DFT results

We ran HSE on SnSO (P213, #198) and found that its median of the optical transition energies is 5.354 eV.
When Zn substituting for Mg in post-perovskite MgGeO3 (Cmcm) (1 in 6) is calculated with HSE, the computed largest gap near E_F is 4.572 eV and the computed energy gap between occupied and unoccupied states is 4.572 eV. In the lab, undoped MgGeO3 (Pbca) shows an optical gap of 5.68 eV (polycrystal, 295 K, diffuse reflectance).
We ran PBEsol+D3(BJ)+U on a cubic CeO2(111) slab (9.3 Å thick film) (remark: doubtful: it includes the strain energy of another functional's geometry) and found that its surface energy σ is 1.25 J/m^2. Experiment gives CeO2 (Fm-3m) a mean surface energy of 1.16 J/m² (surface enthalpy, anhydrous surface, averaged over facets, calorimetry on nanoparticles).
When an ordered Mg0.6Zn0.4(100) slab (Immm, #71) (6.6 Å thick film) is calculated with r²SCAN, the workfunction is 3.96 eV.
When an AuAg4(10-11) slab (R-3m, #166) (4.9 Å thick film) is calculated with HSE12s (remark: doubtful: it includes the strain energy of another functional's geometry), the surface energy σ is 0.86 J/m^2.
When the neutral lanthanum vacancy in Ca2LaTaN4 (Pmn21, #31) (32-atom simulation cell) is calculated with GGA-PBEsol, the net spin magnetization integrated over the cell is 3 Bohr magnetons and the highest spin moment of any atom is 0.306 Bohr magnetons.
When a neutral Cu interstitial in MgMoO4 (Cmcm) (36-atom cell) is calculated with DD-r2SCANH, the computed energy gap between occupied and unoccupied states is 3.371 eV, the net spin magnetization integrated over the cell is 1 Bohr magnetons and the highest spin moment of any atom is 0.509 Bohr magnetons.
When LiScPdGe (F-43m, #216) is calculated with HSE, the computed direct band gap is 1.319 eV.
We ran r2SCAN+SOC on the (11-20) surface of Ba2Ga3Si (P-6m2) (6.5 Å film) and found that its electronic DOS in a window of about ±0.2 eV centered on the Fermi energy is 0.674 states/eV per atom.
When PbMn2Cl6 (P-31m) is calculated with GGA-PBEsol (remark: without LO-TO splitting), the highest optical phonon frequency at Γ is 255 cm⁻¹.
When Ag3Ga2AlSe6 (I-4, #82) is calculated with GGA-PBEsol, the electron effective mass m* is 0.07 m_0.
We ran r²SCAN on neutral copper on the antimony site (next to 1 Cu, 1 Fe and 2 Sb) in Fe3CuSb12 (R-3, #148) (32-atom simulation cell) (remark: doubtful) and found that its electronic DOS in a window of about ±0.4 eV centered on the Fermi energy is 0.382 states/eV per atom, its spin polarization around the Fermi energy is -11.43 %, its net spin magnetization integrated over the cell is 3.486 Bohr magnetons and its highest spin moment of any atom is 2.571 Bohr magnetons.